Relaxed structures from a DFT study of Mg on Ta's site in Ta3N5 (Cmcm)

They can include metastable forms and reference structures, such as a clean host or a free molecule. Learned potentials proposed many of the starting structures, and made any amorphous part.

A periodic cell (MgN50Ta29, charge +1, net moment 2 μB), relaxed in HSE06 with forces of up to 0.55 eV/Å left:
80
Lattice="0 -10.2616 0 0 0 10.2984 -9.6807 -5.1308 0" pbc="T T T"
Ta -7.687 -11.642 0.599
Ta -3.851 -11.625 0.635
Ta -9.666 -6.723 0.564
Ta -5.808 -6.495 0.627
Ta -1.979 -6.511 0.599
N -9.678 -12.357 0.725
N -5.79 -12.232 0.757
N -7.721 -7.11 0.797
N -3.879 -7.107 0.758
N -1.947 -1.987 0.791
N -7.744 -9.8 1.211
N -3.872 -9.772 1.226
N -1.939 -4.671 1.214
N -5.799 -4.64 1.223
N -0.001 -10.085 1.972
N -9.677 -7.714 2.549
N -7.72 -12.645 2.575
Ta -7.745 -8.293 2.585
Ta -3.907 -8.24 2.581
Ta -0.006 -8.024 2.612
N -5.798 -7.57 2.572
N -1.953 -7.503 2.576
Ta -1.943 -3.161 2.584
Ta -5.787 -3.109 2.581
N -3.875 -2.438 2.574
N 0.001 -10.039 3.245
N -3.85 -9.77 3.935
N -5.807 -4.638 3.933
N -7.703 -9.79 3.96
N -1.963 -4.665 3.96
N -9.675 -12.254 4.36
N -5.782 -12.23 4.384
N -7.733 -7.101 4.358
N -3.891 -7.1 4.381
N -1.937 -1.979 4.365
Ta -3.851 -11.618 4.538
Ta -5.817 -6.485 4.541
Ta -7.7 -11.671 4.578
Ta -1.972 -6.543 4.581
Ta -9.671 -6.675 4.674
Ta -7.697 -8.909 5.756
Ta -3.854 -8.873 5.769
Ta -1.971 -3.776 5.755
Ta -5.806 -3.743 5.769
Mg -9.671 -13.893 5.929
N -7.672 -13.348 5.939
N -9.672 -8.282 5.89
N -5.811 -8.27 5.928
N -1.994 -8.215 5.939
N -3.851 -3.14 5.933
N -9.669 -5.638 6.281
N -7.712 -10.725 6.399
N -3.839 -10.733 6.367
N -5.824 -5.603 6.369
N -1.967 -5.591 6.4
Ta -7.646 -12.276 7.684
Ta -3.819 -12.241 7.729
N -7.784 -7.788 7.742
Ta -5.835 -7.116 7.725
Ta -2.01 -7.145 7.686
Ta -9.667 -6.989 7.693
N -1.881 -2.649 7.746
N -9.673 -12.875 7.801
N -5.751 -12.933 7.75
N -3.914 -7.809 7.755
N -7.695 -10.737 9.084
N -3.85 -10.737 9.092
N -5.799 -5.607 9.09
N -1.972 -5.609 9.081
N -9.679 -5.535 9.248
Ta -9.679 -13.839 9.451
N -7.706 -13.419 9.534
N -5.82 -8.279 9.543
N -1.962 -8.286 9.535
N -3.85 -3.15 9.541
N -9.675 -8.257 9.604
Ta -7.709 -8.907 9.673
Ta -3.892 -8.89 9.685
Ta -5.785 -3.76 9.685
Ta -1.969 -3.777 9.675

A periodic cell (MgN50Ta29, charge +1, net moment 2 μB), relaxed in DD-RSH-CAM with forces of up to 0.34 eV/Å left:
80
Lattice="0 -10.2616 0 0 0 10.2984 -9.6807 -5.1308 0" pbc="T T T"
Ta -7.687 -11.643 0.6
Ta -3.85 -11.625 0.637
Ta -9.665 -6.727 0.562
Ta -5.808 -6.495 0.628
Ta -1.979 -6.512 0.602
N -9.679 -12.361 0.727
N -5.79 -12.234 0.758
N -7.72 -7.109 0.799
N -3.879 -7.109 0.759
N -1.947 -1.987 0.793
N -7.742 -9.803 1.21
N -3.873 -9.773 1.225
N -1.94 -4.673 1.214
N -5.799 -4.641 1.223
N -0.003 -10.092 1.978
N -9.678 -7.719 2.548
N -7.721 -12.648 2.576
Ta -7.746 -8.296 2.583
Ta -3.907 -8.242 2.58
Ta -0.006 -8.025 2.614
N -5.797 -7.573 2.571
N -1.952 -7.504 2.577
Ta -1.944 -3.162 2.582
Ta -5.788 -3.112 2.581
N -3.877 -2.439 2.574
N -0.001 -10.042 3.241
N -3.851 -9.771 3.935
N -5.807 -4.639 3.934
N -7.704 -9.791 3.962
N -1.964 -4.666 3.961
N -9.675 -12.26 4.362
N -5.783 -12.231 4.383
N -7.734 -7.1 4.355
N -3.891 -7.101 4.38
N -1.938 -1.979 4.361
Ta -3.85 -11.617 4.537
Ta -5.817 -6.485 4.539
Ta -7.7 -11.671 4.576
Ta -1.972 -6.545 4.579
Ta -9.673 -6.676 4.674
Ta -7.696 -8.908 5.755
Ta -3.853 -8.874 5.769
Ta -1.971 -3.775 5.754
Ta -5.805 -3.743 5.77
Mg -9.671 -13.892 5.936
N -7.671 -13.347 5.94
N -9.671 -8.277 5.889
N -5.812 -8.269 5.929
N -1.993 -8.214 5.941
N -3.849 -3.138 5.935
N -9.667 -5.635 6.278
N -7.71 -10.723 6.398
N -3.838 -10.733 6.366
N -5.825 -5.603 6.367
N -1.965 -5.59 6.399
Ta -7.643 -12.272 7.685
Ta -3.816 -12.237 7.73
N -7.786 -7.784 7.743
Ta -5.836 -7.113 7.725
Ta -2.012 -7.142 7.685
Ta -9.667 -6.984 7.694
N -1.879 -2.647 7.747
N -9.674 -12.875 7.798
N -5.75 -12.929 7.75
N -3.915 -7.806 7.755
N -7.695 -10.736 9.085
N -3.849 -10.735 9.093
N -5.801 -5.606 9.09
N -1.971 -5.608 9.082
N -9.677 -5.533 9.248
Ta -9.679 -13.838 9.447
N -7.706 -13.419 9.532
N -5.82 -8.278 9.542
N -1.962 -8.284 9.532
N -3.85 -3.15 9.54
N -9.674 -8.257 9.607
Ta -7.708 -8.907 9.672
Ta -3.892 -8.889 9.683
Ta -5.787 -3.76 9.684
Ta -1.971 -3.777 9.674
